Computed values

With r2SCAN+rVV10, we obtain for W₆Ag (Fmmm, #69) (+1.6% biaxial strain in (100), no Poisson relaxation) a density of states within about 0.2 eV of the Fermi level of 0.498 states/eV per atom.

With PBE, we obtain for ilmenite TiFeO₃ (R3̄, #148) (under biaxial strain of -2.4% in the (0001) plane) a density of states within about 0.2 eV of the Fermi level of 0.450 states/eV per atom, a spin polarisation near the Fermi level of -100 %, a largest spin moment on one atom of 3.549 μB, an energy relative to the unstrained cell of 13.82 meV/atom and a mean in-plane stress, positive in tension of -8.643 GPa. In the lab, unstrained TiFeO3 (ilmenite, R-3) shows an ordered moment of 4 μB (for Fe).

With MS2, we obtain for a 2D form of ordered Sn₀.₅Ge₀.₅Te₂ a density of states within about 0.2 eV of the Fermi level of 0.599 states/eV per atom.

With rSCAN, we obtain for MoAs (P6₃/mmc, #194) a density of states within about 0.2 eV of the Fermi level of 0.464 states/eV per atom and a mean Fermi velocity of 5.511 10⁵ m/s.

Calculations on SrSn₂Si₂ (P3̄m1, #164) with r2SCAN (remark: doubtful) yield a density of states within about 0.2 eV of the Fermi level of 0.247 states/eV per atom.

Calculations on ordered SnS₀.₅SeTe₀.₅ (P3m1, #156) (under biaxial strain of -1% in the (0001) plane) with PBE+D3(BJ) yield a density of states within about 0.2 eV of the Fermi level of 0.229 states/eV per atom, an energy relative to the unstrained cell of 1.798 meV/atom and a mean in-plane stress, positive in tension of -1.039 GPa.

Calculations on Bi2Te3-type In₂Te₃ (R3̄m, #166) with LDA (VWN) yield a density of states within about 0.2 eV of the Fermi level of 0.295 states/eV per atom.

With AM05, we obtain for face-centered cubic Pt a density of states within about 0.2 eV of the Fermi level of 1.750 states/eV per atom, a mean Fermi velocity of 4.408 10⁵ m/s, a shear modulus (Hill average) of 67.15 GPa, a Young's modulus (Hill average) of 187.2 GPa, an elastic constant C11 of 364.7 GPa and an elastic constant C12 of 257.4 GPa. As measured, it has a shear modulus of 61 GPa (polycrystal, 291 K, pure, cast), a Young's modulus of 171 GPa (298 K, commercially pure), a C11 of 348.7 GPa (single crystal, 300 K, inelastic X-ray scattering) and a C12 of 251 GPa (fcc).

Calculations on InW₃ (Fm3̄m, #225) with WC yield a density of states within about 0.2 eV of the Fermi level of 0.786 states/eV per atom and a mean Fermi velocity of 4.051 10⁵ m/s.

With r2SCAN, we obtain for TiGe (P63/mmc) (started as wurtzite) a density of states within about 0.2 eV of the Fermi level of 0.264 states/eV per atom, a mean Fermi velocity of 3.075 10⁵ m/s and an energy relative to the P63/mmc structure of 1.68 meV/atom.

With revPBE, we obtain for tetragonal perovskite SrRuO₃ (I4/mcm, #140) a density of states within about 0.2 eV of the Fermi level of 0.451 states/eV per atom, a spin polarisation near the Fermi level of -28.97 % and a largest spin moment on one atom of 1.236 μB. In experiments on SrRuO3 (Pnma), the ordered moment is 1.4 μB (for Ru, neutron powder diffraction).

Calculations on RbCuMnN₂ (P4̄m2, #115) (at 6 GPa) with LDA yield a density of states within about 0.2 eV of the Fermi level of 0.682 states/eV per atom, a spin polarisation near the Fermi level of 19.74 % and a largest spin moment on one atom of 2.189 μB.